Calculated properties

Ru9O10 (space group P-1, no. 2)
functional: HSE06
computed band gap Eg: 0.0 eV

ordered InP0.4As0.6 (space group I-4m2, no. 119), -0.8% (110) biaxial strain
functional: revPBE0
remark: doubtful: the k-mesh, or the interpolation on it, may be too coarse
computed band gap Eg: 1.3 eV
experiment: InP0.4As0.6 (alloy, F-43m): band gap 0.79 eV (film, 77 K, photoluminescence)

Al5In2Sb6As (space group R3m, no. 160), -3% (0001) biaxial strain
functional: HSE06
computed band gap Eg: 0.6 eV

Au2PtSc3 (space group P4/mmm, no. 123)
functional: HSE06
computed band gap Eg: 0.0 eV

AlBP2 (space group R3m)
functional: HSE06
computed band gap Eg: 1.4 eV

Ni2Cu2In5Bi (space group P3m1)
functional: PBEsol+DMFT
computed band gap Eg: 0.0 eV

V5C6 (space group Cmmm), on the lattice of V5B6
functional: SOGGA
computed band gap Eg: 0.0 eV

AsO2 (space group Pmna, no. 53), at a pressure of 3 GPa
functional: r2SCAN-L
computed band gap Eg: 0.0 eV

Al2Ti (space group Pmmn, no. 59)
functional: LDA
computed band gap Eg: 0.0 eV

Ni2PdRuB2 (space group Fmm2, no. 42)
functional: SCAN
computed band gap Eg: 0.0 eV

SnZnAg2S4 (space group I-42m, no. 121), at a pressure of 1.5 GPa
functional: r2SCAN0
computed band gap Eg: 2.4 eV

HfAu2BaSe4 (space group I222, no. 23)
functional: r²SCAN
computed band gap Eg: 1.5 eV